At the MACE-MPA-0 (machine-learned potential) level, TaNb2P3 (P-3m1) shows a volume per atom of 15.1 Å³/atom. At the PBEsol level, AuAg (P63/mmc) shows a volume per atom of 20.1 Å³/atom. According to SevenNet-0 (machine-learned potential), ZrNbCl6 (Fm-3m) has a volume per atom of 31.0 Å³/atom. According to PBEsol, MnSbS2Br (C2/m) (AFM, alternating (001) planes) has a volume per atom of 21.7 Å³/atom. Experiment gives MnSbS2Br (C2/m) a volume of 23.38 Å³/atom (diffraction).